First-principles data

| Compound | Symmetry | Case | Functional | Remark | Highest phonon wavenumber at q = 0 (without LO–TO splitting) [1/cm] | measured |
|---|---|---|---|---|---|---|
| wurtzite GaP | - | - | GGA-PBE | without LO-TO splitting | 354 | GaP (zincblende, F-43m): highest zone-centre phonon 365 cm⁻¹ (quoted experimental phonon frequency) |
| wurtzite GaAs | - | -0.75% [11-20] uniaxial strain | GFN1-xTB (tight binding) | without LO-TO splitting | 219 | GaAs (P63mc): highest zone-centre phonon 267 cm⁻¹ (nanostructure, Raman scattering at room temperature) |
| ordered Al0.5In0.5Cu | P2/m | - | GGA-PBE | without LO-TO splitting | 289 | - |
| zinc-blende SiGe | F-43m | at 4 GPa | DFT-LDA | without LO-TO splitting | 430 | Si0.5Ge0.5 (diamond-type random alloy, Fd-3m): highest zone-centre phonon 490 cm⁻¹ (film, 300 K, Raman scattering) |
| rock-salt AlN | - | - | PBE+D3 | without LO-TO splitting | 474 | AlN (F-43m): highest zone-centre phonon 646 cm⁻¹ (film, infrared spectroscopic ellipsometry) |
| Al3As2Sb | P3m1 | +1.5% biaxial strain in the (10-10) plane, other dimensions held | GGA-PBEsol | without LO-TO splitting | 353 | - |
| α-Li3N | - | under biaxial strain of +1% in the (0001) plane, other dimensions fixed | PET-OMAD-S+D3(BJ) (machine-learned potential) | without LO-TO splitting | 758 | - |
| Sc4Al3N7 | C2/m | - | PET-OMat-S (machine-learned potential) | without LO-TO splitting | 737 | - |